Calculations on K2GaF5 (space group P4/mmm) with r²SCAN+D3(BJ)-ATM yield a formation energy per atom of -3.06 eV per atom.
Experimentally, InBr (Cmcm) has a band gap of 2.13 eV (single crystal, 2 K, wavelength-modulated absorption). With TPSSh, we obtain for InBr (space group Cmcm) a calculated Eg of 1.44 eV.
With HSE12s, we obtain for PbBrI (space group R-3m) (+1% isotropic strain within the (0001) plane) a calculated Eg of 2.78 eV.
With r2SCAN meta-GGA, we obtain for Cd3Hg2S4Te (space group Imm2) (under an applied pressure of 1 GPa) a volume per atom of 26.9 Å³ per atom.
Calculations on YAgGe (space group P63mc) with PET-OMAD-S (machine-learned potential) yield a formation energy per atom of -0.69 eV per atom.
Calculations on MnRu4Ga3 (space group R-3m) with HSE06 hybrid DFT (remark: not the ground state) yield a calculated Eg of 0.00 eV.
With DFT (PBEsol), we obtain for Ba2OsBiO6 (space group R-3) (uniaxial strain ε = -1.5% along [1-100]) (remark: not the ground state; doubtful: the cells may differ in a second way, such as a distortion that only some of them made, so their differences needn't come from the stated change) a frequency of the lowest Γ-point optical mode (negative values denote imaginary frequencies) of 17.99 cm^-1.
Calculations on KAuS2 (space group P4/mbm) with r2SCAN meta-GGA yield a mass density of 5.022 g/cm^3, an avg. NN distance rNN of 2.615 angstrom, a unit cell dimension a of 7.514 angstrom, a lattice parameter c of 3.516 angstrom and a ⟨d⟩ from the S site to its 2 NNs of 2.366 angstrom.
Calculations on NiPtAl2 (space group P4/mmm) (uniaxial strain ε = -0.8% along [001]) with rVV10 yield a frequency of the lowest Γ-point optical mode (negative values denote imaginary frequencies) of 98.97 cm^-1.
Calculations on VAgZn2 (space group P4/mmm) with DFT (PBEsol) yield a ⟨ρλ⟩ (orientational average) of 11.02 10⁻¹⁶ Ω m², a ρλ figure of merit for basal-plane transport of 10.11 10⁻¹⁶ Ω m², a bulk resistivity × MFP, c direction of 13.42 10⁻¹⁶ Ω m², an isotropic Poisson ratio (VRH) of 0.337, a vL (polycrystal) of 4.890 km/s and a speed of sound (shear waves, polycrystal) of 2.425 km/s.
Experimentally, unstrained SiO2 (Cc) has a volume of 14.74 Å³/atom (diffraction). Calculations on SiO2 (space group Cc) (+1.6% isotropic strain within the (010) plane) with r²SCAN+D4 yield a volume per atom of 15.1 Å³ per atom.
Experiment gives unstrained AuAl2 (Fm-3m) a band gap of 0 eV (a metal, no gap). Calculations on purple plague (AuAl2) (space group Fm-3m) (+2.4% biaxial strain in the (001) plane) with r²SCAN+SOC yield a calculated Eg of 0.00 eV.
Calculations on LaAgF4 (space group P4/mmm) with HSE06 hybrid DFT yield a calculated Eg^dir of 4.876 eV and a median optical transition energy E_med of 13.75 eV.
With WC, we obtain for MgCdSi2P4 (space group I-4) (remark: doubtful: it includes the strain energy of another functional's geometry) an alloy formation enthalpy from the I-42d parent compounds CdSiP2 and MgSiP2 of -2.104 meV per atom.
Calculations on ordered In0.4Ga0.6Sb (space group I-4m2) with r²SCAN+D3(BJ) yield a volume per atom of 30.8 Å³ per atom.
Calculations on Hf3NbC2N2 (space group P-6m2) with DFT (PBEsol) yield a bulk modulus of 266 GPa.
With PET-OMAD-S (machine-learned potential), we obtain for KGaSe2 (space group C2/c) (+0.8% isotropic strain within the (001) plane) a volume per atom of 29.4 Å³ per atom.
With MACE-MPA-0+D3(BJ) (machine-learned potential), we obtain for Cd3Hg2Se3Te2 (space group Cm) a formation energy per atom of -0.35 eV per atom.
Calculations on LuSbS4 (space group C2/c) with DFT (PBEsol) (remark: doubtful: it relaxed to a cell whose proportions differ from the given one's by over 8%) yield a frequency of the lowest Γ-point optical mode (negative values denote imaginary frequencies) of 59.89 cm^-1.
Calculations on SrSn3O4 (space group P-62c) with PBEsol+D3(BJ) (remark: doubtful: it includes the strain energy of another functional's geometry) yield a formation energy per atom of -1.83 eV per atom.
With DFT (PBEsol), we obtain for Ru2Co2PtNi (space group P4/mmm) a calculated Eg of 0.00 eV.
With DFT (PBEsol), we obtain for CsLiZnF6 (space group P312) a volume per atom of 16.2 Å³ per atom.
With SevenNet-l3i5 (machine-learned potential), we obtain for CaSnSe2 (space group P4/mmm) a frequency of the lowest Γ-point optical mode (negative values denote imaginary frequencies) of -32.60 cm^-1.
Calculations on Mg4SSe2Te (space group Pmm2) with HSE06 hybrid DFT (remark: without LO-TO splitting) yield a maximum zone-center phonon frequency (no LO-TO splitting) of 346 cm^-1.
With PET-OMAD-S (machine-learned potential), we obtain for CsSrAlI6 (space group P312) a formation energy per atom of -1.32 eV per atom.
With GFN1-xTB (tight binding), we obtain for ordered AlP0.8As0.2 (space group I-4m2) (under an applied pressure of 3 GPa) a volume per atom of 20.6 Å³ per atom.
Calculations on La3AsS2 (space group Immm) with HSE06 hybrid DFT yield a calculated Eg of 0.00 eV.
With rVV10, we obtain for GdHBr2 (space group P63/mmc) a mh* (harmonic average over directions) of 0.809 m₀, a G_VRH of 17.92 GPa, a Hill-averaged Young's modulus of 44.96 GPa, an elastic stiffness coefficient c11 of 92.04 GPa, an elastic stiffness coefficient c12 of 23.81 GPa and an elastic stiffness coefficient c13 of 10.46 GPa.
With DFT (PBEsol), we obtain for Ca2GeS3 (space group P-3m1) a CBM effective mass of 0.33 m₀.
With DFT (PBEsol), we obtain for TiTa3C2 (space group P3m1) a near-Fermi-level density of states (DOS, window half-width ≈ 0.2 eV) of 0.595 states/eV per atom, a direction-averaged ωp of 3.241 eV, an unscreened plasma energy in the basal plane of 3.243 eV, a Drude ħω_p (c-axis component) of 3.236 eV, a ⟨ρλ⟩ (orientational average) of 13.72 10⁻¹⁶ Ω m² and a ρλ figure of merit for basal-plane transport of 14.03 10⁻¹⁶ Ω m².
Calculations on ferroselite (FeSe2) (under an applied pressure of 2 GPa) with DFT (PBEsol) yield a G_VRH of 106.3 GPa, a Hill-averaged Young's modulus of 257.5 GPa, an isotropic Poisson ratio (VRH) of 0.212, a vL (polycrystal) of 6.207 km/s and a speed of sound (shear waves, polycrystal) of 3.754 km/s.
With PET-MAD-S 1.6 (machine-learned potential), we obtain for CdAs2 (space group I4122) (-2% isotropic strain within the (001) plane) a volume per atom of 24.9 Å³ per atom.